Calculated properties

PET-OMAD-S (machine-learned potential) predicts that Ca1 O6 Sr1 Ti1 Zr1 (P4̄2c) (+2% strain applied along the [001] axis) has a volume per atom of 12.5 A^3/atom.

DFT-PBE gives hafnium silicate (HfSiO₄) (F4̄3m) (+1% isotropic strain within the (001) plane) an energy difference ΔE with respect to the unstrained lattice of 0.942 meV per atom and a direction-averaged in-plane stress σ_ip (positive for tension) of 0.749 GPa.

rev-vdW-DF2 predicts that Al1 Ga1 N2 (Pmma) has a ρ of 3.331 g/cc, an average nearest-neighbor distance of 1.814 Å, a lattice parameter a of 7.167 Å, a lattice parameter b of 3.151 Å, a c-axis lattice parameter of 5.506 Å and a mean bond length between the Ga site and its 3 nearest neighbours of 1.850 Å.

r²SCAN+rVV10 predicts that platinum monogermanide (PtGe) (F4̄3m) has a formation energy per atom of -0.14 eV/atom. In experiments on PtGe (Pnma), the formation enthalpy is -91 kJ/mol, or -0.47 eV per atom (by direct synthesis calorimetry).

DFT-PBEsol predicts that Ag3 Au3 Sn2 (Pm) has a ρ of 13.07 g/cc, an average nearest-neighbor distance of 2.896 Å, a lattice parameter a of 5.215 Å, a lattice parameter b of 4.812 Å, a c-axis lattice parameter of 5.833 Å and a conventional unit-cell parameter β of 90.01 degrees.

rSCAN predicts that Co3 Pt2 W5 (P4/mmm) has a computed band gap E_g of 0.00 eV.

DFT-r2SCAN gives monoclinic zirconia a bulk modulus K of 190 GPa. In experiments on ZrO2 (P21/c), the bulk modulus is 210 GPa (ZrO2 type, 7-coordinated).

PBE+D3(BJ) predicts that Ba1 Te6 Zr1 (Amm2) (+0.75% isotropic strain within the (001) plane) has a longest Zr–X distance (X = first-shell neighbor) of 3.208 Å and a lattice strain Δd/d_0 of the (001) planes of -0.418 %.

DFT-PBEsol predicts that Hf2Ti3N5 (R-3m) has an electronic density of states near the Fermi level (within about 0.2 eV) of 0.398 states/eV per atom.

revPBE+D3(BJ) predicts that anatase-type tin dioxide has an electron effective mass of 0.22 m₀. In experiments on SnO2 (P42/mnm), the electron mass is 0.3 m_e (density-of-states).

MS2 predicts that Cu1 F1 In1 N1 (P3m1) has a formation energy per atom of -0.35 eV/atom.

DFT-PBE predicts that Cd1 F2 H2 Zn1 (Cmmm) has a computed direct gap E_g,dir of 1.361 eV.

PET-OMAD-S (machine-learned potential) gives an atomically thin sheet of S1 Se3 W2 (biaxial strain ε_∥ = +2.4%) an energy difference ΔE with respect to the unstrained lattice of 16.73 meV per atom and a mean in-plane stress (σ_xx + σ_yy)/2 (negative in compression) of 3.520 N/m.

DFT-PBEsol gives C3 Ge1 Pb3 Sn1 (P3m1) (at 6 GPa) a volume per atom of 19.2 A^3/atom.

rVV10 predicts that Co1 H3 Pb1 (Cmcm) has a lattice parameter a of 3.300 Å, a lattice parameter b of 14.00 Å, a c-axis lattice parameter of 5.074 Å, a ρ of 7.623 g/cc, an average nearest-neighbor distance of 1.497 Å and a longest H–X distance (X = first-shell neighbor) of 1.652 Å.

DFT-r2SCAN gives Cu1 Mg3 S4 (P6̄m2) a magnetic moment of 0.12 μB per atom.

SevenNet-l3i5+D3(BJ) (machine-learned potential) gives Cl5 Cs3 Ni1 (I4/mcm) a formation energy per atom of -1.64 eV/atom.

DFT-PBEsol predicts that C2 Nb1 Ta1 (P3̄m1) has an electronic density of states near the Fermi level (within about 0.2 eV) of 0.458 states/eV per atom and a mean magnitude of the group velocity on the Fermi surface of 4.257 10⁵ m/s.

DFT-r2SCAN gives BaCaSn2O6 (P4/mmm) a ρ of 6.252 g/cc, an average nearest-neighbor distance of 2.194 Å, a lattice parameter a of 4.080 Å, a c-axis lattice parameter of 8.152 Å and a mean bond length between the Sn site and its 6 nearest neighbours of 2.040 Å.

DFT-r2SCAN gives Hf3Ni2Si3 (Cmcm) an electronic density of states near the Fermi level (within about 0.4 eV) of 0.441 states/eV per atom.

DFT-PBE predicts that Mo1 Si8 W3 (C2/m) (remark: doubtful: it includes the strain energy of another functional's geometry) has a formation energy per atom of -0.33 eV/atom.

PBE+D3(BJ) gives Bi1 In2 Sb1 (P4mm) (+0.75% strain applied along the [100] axis) a c-axis lattice parameter of 4.793 Å, a ρ of 8.185 g/cc, an average nearest-neighbor distance of 3.053 Å, a min. Sb–1NN distance of 3.037 Å, a longest Sb–X distance (X = first-shell neighbor) of 3.043 Å and an avg. transverse strain ε_T of -0.274 %.

DFT-PBEsol gives Co8 Ge3 Si1 (P6̄m2) a largest local spin magnetic moment μ_spin of 0.023 μ_B.

GFN1-xTB (tight binding) gives Al2 As4 Ga3 P1 (R3m) (remark: without LO-TO splitting) a maximum zone-center phonon frequency (no LO-TO splitting) of 395 cm⁻¹.